Computed values

crystal	symmetry	case	method	volume per atom [Å^3/atom]	measured
Ga2NP	P3m1	-	GGA-PBEsol	16	-
zinc-blende ZnS	-	+1% uniaxial strain along [001]	Stillinger-Weber (force field)	20	unstrained ZnS (F-43m): volume = 19.78 Å³/atom (diffraction)
tetragonal V5RuGa2	P-4m2, no. 115	-	r2SCAN+SOC	13	-
Hf2AlN MAX phase	P63/mmc, no. 194	-	r²SCAN	16	-
rhombohedral HfS2	R-3m, no. 166	-	optB88-vdW	23	-
Au4ZnGe2	P4/mmm	-	PET-OMat-S (machine-learned potential)	19	-
Rb2KPdCl6	I4/m	-	HSE	30	-
tetragonal CdAs2	I4122, no. 98	-	DFT-LDA	24	-
KCN	Cc	-	r²SCAN	23	-
hexagonal Ti3AsN2	P63/mmc, no. 194	-	GGA-PBEsol	11	-
B1 CaO	-	-0.8% uniaxial strain along [110]	rigid-ion Morse (force field)	14	unstrained CaO (Fm-3m): volume = 13.91 Å³/atom (diffraction)
hexagonal SrAu3Zn2	P6/mmm, no. 191	-	GGA-PBEsol	20	-
InGa2AlSb4	Amm2	-	r2SCAN+D3(BJ)-ATM	30	-
monoclinic MoWPt10	C2/m, no. 12	-	r²SCAN	15	-
orthorhombic ZrTiC2	Pmmn, no. 59	-	HSE	11	-
rhombohedral InYO2	R-3m, no. 166	-	GGA-PBEsol	17	-
trigonal W2CuCS2	P3m1, no. 156	-	HSE	14	-
α-Li2O	-	-	PBEsol+D3	8	volume = 8.18 Å³/atom (diffraction)
Ti4S5O	C2	-	GGA-PBEsol	16	-
trigonal Sb4Se4BrCl3	P3m1, no. 156	-	PET-OMat-S+D3(BJ) (machine-learned potential)	28	-
orthorhombic NbSi	Cmcm, no. 63	-	GGA-PBEsol	15	-
hexagonal Mg5Pd	P-62m, no. 189	-	optB88-vdW	20	-
monoclinic KNaTl2O2	Cm, no. 8	-	HSE	23	-
orthorhombic Ga3AlPAs3	Pmm2, no. 25	+1.5% uniaxial strain along [010]	PBEsol+D3	22	-